Within r²SCAN+U+rVV10, BaFe₂O₃(OH)₂·9H₂O in P1̄ is found to have a computed band gap of 3.49 eV.
CoRuAs₄ in P2/m was studied in r²SCAN, where its enthalpy of formation equals -0.34 eV per atom.
Within r²SCAN+rVV10, LiGeTe₂ (1 0 1̄) in P2/m is found to have an ionization potential of 4.51 eV.
Within r²SCAN, Sr₃Ca₅Mn₈O₂₄ in Pmc2₁ is found to have a mean atomic volume of 10.5 Å³/atom.
Within r²SCAN, Cr₂Mn₂Al in R3̄m is found to have a rigidity modulus of 74 GPa and a Young's modulus E of 177 GPa.
YNi₉In₂ in P4/mbm was studied in r²SCAN, where its maximum magnetic moment on an individual atom equals 0.64 μB, its volume magnetization μ_0M equals 0.00 T, its absolute DOS spin polarization at E_F equals 0.00 % and its energy of the lowest non-ferromagnetic order relative to the ferromagnetic state equals -9 meV per magnetic atom.
CoSnF4 in P21/c was studied in r²SCAN+U+rVV10, where its enthalpy of formation equals -2.37 eV per atom.
Within r²SCAN, La₆Gd₂O₁₁ in Pm is found to have a mean atomic volume of 17.1 Å³/atom.
Within HSE06, TiRuO₄ in I4₁md is found to have an average altermagnetic spin splitting (HSE06) of 0.189 eV.
Within HSE06 fit to orders, Monte Carlo, CoF3 in Cmmm (remark: classical, and 756 K with the quantum factor) is found to have a Néel temperature T_N from a fit to HSE06 energies of magnetic orderings of 504 K. Experiment gives CoF3 (rhombohedral) a Néel temperature of 460 K (G-type).
Within PBEsol, Ni₂Pd₆Te in I4/mmm (remark: the magnetic order is undecided) is found to have a maximum magnetic moment on an individual atom of 0.81 μB, a volume magnetization μ_0M of 0.21 T, an absolute DOS spin polarization at E_F of 60 % and an energy of the lowest non-ferromagnetic order relative to the ferromagnetic state of 3 meV per magnetic atom.
Within r²SCAN, WB6 in R-3m is found to have an enthalpy of formation of -0.04 eV per atom.
La4RhH8 in Pm-3m was studied in r²SCAN, where its rigidity modulus equals 32 GPa and its Young's modulus E equals 83 GPa.
Within r²SCAN, Cr₂FeP₃ (1 0 1) in Pnma is found to have a WF of 5.09 eV.
Within r²SCAN+rVV10, CrSbSe₃ (chromium antimony triselenide) in Pnma is found to have a net magnetization of 0.60 Bohr magnetons per atom. When CrSbSe3 (Pnma) is measured, the net moment is 0.6 μB/atom (at 1.8 K, by magnetometry, on a polycrystal).
Within r²SCAN+U, β-PtO2 in Pnnm is found to have a mean atomic volume of 10.7 Å³/atom.